Formula, Space group, System, Functional, Remark, Result, experiment
Ge2MoO6, C2/m, (010) surface, "PET-MAD, on structures that it relaxed and DFT didn't", "on (010), nearest to Ge", "barrier to splitting gaseous H2 by a learned potential, which relaxed the structures 0.93 eV; transition-state energy for splitting H2 by a learned potential, which relaxed the structures 0.93 eV; energy of H2's fragments side by side by a learned potential, which relaxed the structures 0.04 eV", -
Be49C17N10, Cm, -, DFT-HSE06, -, theoretical band gap 1.87 eV, -
Au5Bi2Sb4, C2/c, (13-4) surface, r²SCAN+D4, -, surface energy 0.60 J/m2, -
NiAs-type MnTe, -, -, DFT-r2SCAN, -, volume 24.5 Å³/atom, volume 26.62 Å³/atom (diffraction)
Ta2Pb2O7, R-3m, -, DFT-r2SCAN, -, volume 13.6 Å³/atom, -
Pd7Al12, P3m1, -, MS2, -, formation energy -0.67 eV/atom, -
SrY2Al8C8, P2/m, -, DFT-r2SCAN, -, bulk modulus 119 GPa, -
Cd2Pb3S3F4 (102) surface, C2, -, DFT-r2SCAN, -, surface energy 0.36 J/m2, -
CdCl2, P42/mnm, gap: HSE06, "the Bethe-Salpeter equation (on r²SCAN's bands, from HSE06's gap)", -, photon energy of the first bright exciton (counted from HSE06's gap) 3.99 eV, -
Fe3NiSr4O12, Im-3m, -, DFT-r2SCAN, -, density 5.77 g/cm³; cohesive energy 5.18 eV/atom; states at Fermi level 0.087 per eV per atom, -
CaAg2V4O12, P4/nbm, -, r²SCANh, -, theoretical least direct gap 2.93 eV; density 4.06 g/cm³; energy above competing phases -18 meV/atom, -
InLu2Si2, Pbam, -, DFT-r2SCAN, -, volume 20.5 Å³/atom, -
GaFe (100) surface, Pnma, -, DFT-r2SCAN, -, adsorption energy of F by r2SCAN -1.01 eV, -
RbClO4, Pnma, -, DD-RSH-CAM, -, theoretical band gap by DD-RSH-CAM 11.59 eV, -
CdCa4O5, I4/m, Na_Ca, "the study of a defect (r²SCAN, against HSE06's band edges, with one trapped carrier's self-interaction removed)", -, "defect's formation energy in mid-gap, under the growth that favours it -0.57 eV", -
CoGe2, I4/mcm, -, DFT-r2SCAN, -, density 8.25 g/cm³; energy above competing phases 130 meV/atom; cohesive energy 4.10 eV/atom; states at Fermi level 0.36 per eV per atom, CoGe2 (face-centered orthorhombic): density 7.5 g/cm³
AcB6, Pm-3m, -, DFT-r2SCAN, -, volume 10.6 Å³/atom, -
Lu5Pd2Cu2, I4/mmm, (112) surface, DFT-r2SCAN, -, surface energy 1.27 J/m2, -
ordered HgTe0.5Se0.5, Pmn2_1, -, r²SCAN+rVV10, -, formation energy -0.14 eV/atom, -
Ga3Pt9Er2 (110) surface, Cmcm, -, RPBE, -, adsorption energy of whole CO2 in RPBE -0.30 eV, -
Al5GaZn4S12, P1, -, DFT-r2SCAN, -, formation energy -1.08 eV/atom, -
Ta5Tm6C11, R-3m, isolated O solute atom, DFT-r2SCAN, -, heat of solution of O on C's site -8.27 eV; heat of solution of O on C's site at saturation -1.44 eV; change of volume by one atom of O on C's site -3.8 Å³, -
La3Bi2Ga3O12, I41/acd, -, DD-r²SCANH with spin-orbit coupling, -, theoretical band gap 4.42 eV, -
CoLi2N, P2_1/c, -, DFT-HSE06, -, theoretical least direct gap 0.29 eV, -